Calculated properties

ZrPbPBr, freestanding sheet by DFT (LDA) → work function Φ 4.5 eV
orthorhombic WRuIr₂O₈ (space group Cmmm, no. 65), -1% biaxial strain in the (100) plane by MACE-MPA-0 (machine-learned potential) → strain energy per atom 3.555 meV atom⁻¹, avg. in-plane stress (+ = tension) -5.069 GPa
orthorhombic SnO (space group Cmce, no. 64), started as Cmce (form 1) by DFT (LDA) (remark: doubtful: it includes the strain energy of another functional's geometry) → formation energy -1.4 eV atom⁻¹; vs expt.: SnO (P4/nmm): formation enthalpy = -280.7 kJ/mol, or -1.455 eV/atom (298 K)
orthorhombic LuNbO₄ (space group Cmmm, no. 65) by DFT (PBE) → volumetric mass density 7.008 g/cm3, average distance from each atom to its closest neighbor 2.028 Å, unit cell dimension a 6.894 Å, lattice constant b 7.092 Å, c lattice constant 3.216 Å, mean distance d_avg of the 6 nearest atoms from the Lu site 2.219 Å
Se (space group C2/m), at 1 GPa by PBE+D3(BJ) (remark: doubtful) → density of states within about 0.2 eV of the Fermi energy 0.144 states/eV per atom, enthalpy with the P3221 phase taken as zero 85.45 meV atom⁻¹
hexagonal SnC (space group P6₃mc, no. 186) by WC → mean atomic volume 16 Å3/atom
white tin (Sn) by DFT (PBE) → mean atomic volume 28 Å3/atom; vs expt.: volume = 27.05 Å³/atom (diffraction)
orthorhombic Na₃Sb (space group Pmm2, no. 25) by DFT (LDA) → mean atomic volume 27 Å3/atom; vs expt.: Na3Sb (P63/mmc): volume = 29.48 Å³/atom (diffraction)